crystal, symmetry, method, volume [Å³/atom], observed
AgNa4Cl5, R-3m, GGA-PBEsol, 21.6, -
Nb3TaAs2P2, Cm, PET-MAD-S 1.6 (machine-learned potential), 16.7, -
Rh5IrV2, Amm2, r2SCAN meta-GGA, 13.5, -
Ir4Ti4Si3Ge, Pm, GGA-PBEsol, 14.5, -
GaCuLa, P-62m, r2SCAN meta-GGA, 20.8, -
Ti2Sn2Au3AgTe8, C2, GGA-PBEsol, 32.2, -
LiNaTe, Pnma, GAM, 26.5, volume = 25.07 Å³/atom (diffraction)
Ni3Rh2CoZr2, F222, PET-OMat-S (machine-learned potential), 14.0, -
Pb4SnSSe4, C2/m, r2SCAN meta-GGA, 28.5, -
CaSrSb, I4/mmm, r2SCAN meta-GGA, 34.6, -
SnTeS4, C2/m, HSE06+D3, 24.4, -
Ga4NiRh2La, R-3m, GGA-PBEsol, 16.6, -
BaYPd2Ga2, P-3m1, PET-MAD-S 1.6 (machine-learned potential), 23.4, -
Cu4Ni2InSn, Imma, PET-OMat-S (machine-learned potential), 13.8, -
AgNiCoAl, Pmmm, MACE-MPA-0 (machine-learned potential), 13.2, -
Co3Ir4Ru, P4/mmm, r2SCAN meta-GGA, 13.0, -